Task: estimate the DFT-r2SCAN result for LiRu2Si2 [#139].
Answer: maximum phonon frequency ω_max at the Gamma point (no NAC) 428 cm^-1, frequency of the lowest-lying optical mode 174 cm^-1 and root-mean-square vibrational frequency 274 cm^-1

Q: What does r2SCAN, of the electrons alone, at long wavelengths give for Pb2P2S6 [P21/c]?
A: The Δn is 0.063 and the refr. index is 2.695.

Task: estimate the r2SCAN+rVV10 result for TlBiTe2 [#166] (remark: without LO-TO splitting).
Answer: highest Γ-point phonon frequency 111 cm^-1

Task: estimate the HSE06+D3 result for Rb5(NO2)(OH)4 [#1].
Answer: computed lowest direct bandgap 4.22 eV, mass density 3.40 g/cm^3 and formation energy ΔEcp relative to the most competing phases 18 meV/atom

Task: estimate the DFT-HSE06 result for perovskite LaTmO3 (remark: 4f levels left out).
Answer: computed E_gap 6.45 eV

Q: What does DFT-r2SCAN give for K6SrO4 [#215]?
A: The net spin moment is 0.00 Bohr magnetons per atom.

Q: What does DFT-r2SCAN give for CsRb2VO4 [I-42m]?
A: The computed lowest direct bandgap is 4.25 eV.

Q: What does HSE06, on the structure from r2SCAN, of the electrons alone, at long wavelengths give for LiBi(CO3)2 [#11]?
A: The Δn (HSE06) is 0.278 and the refractive index from the HSE06 hybrid functional is 1.859.

Task: estimate the DFT-r2SCAN result for Zr3Ni3Sb4 [#220] (nonmagnetic calculation).
Answer: formation energy from the elements -0.72 eV/atom

Q: What does DFT-PBEsol give for PdSb2 [#225] (wavelength: 633, thickness: 10)?
A: The chroma is 6, the flat-surface solar absorptance is 30 %, the daylight transmittance at a film thickness of 10 nm is 16 %, the hyperbolic bandwidth is 0.00 eV, the polarization contrast in reflectance at 633 nm is 0 points and the volume-normalized absorption cross-section of a small spherical particle in water, averaged over λ = 400–700 nm is 14.5 μm² per μm³.

Task: estimate the Boltzmann equation in PET-MAD, on a structure that the potential relaxed and DFT didn't result for xenotime YPO4 (temperature: 300).
Answer: mean LTC at 300 K (phonon Boltzmann equation, machine-learned force field) 16.43 W m⁻¹ K⁻¹, κL along the highest-κL direction (BTE, MLIP, 300 K) 23.98 W m⁻¹ K⁻¹, lowest principal lattice thermal conductivity (LTC) at 300 K from a phonon BTE calculation with a machine learning potential (MLP) 12.65 W m⁻¹ K⁻¹, max/min LTC anisotropy at 300 K (MLIP-BTE) 1.90, orientation-averaged phonon thermal conductivity at 300 K excluding phonon-isotope scattering (BTE with MLIP force constants) 16.47 W m⁻¹ K⁻¹ and mean relative phonon linewidth at 300 K (BTE, machine-learning potential) 1.0 %
As measured, it has a thermal conductivity of 12.02 W/(m K) (polycrystal, 98% dense, 293 K, from thermal diffusivity and specific heat).

Task: estimate the r2SCAN+rVV10 result for cubic perovskite CsCaCl3 [#221].
Answer: computed E_gap 6.11 eV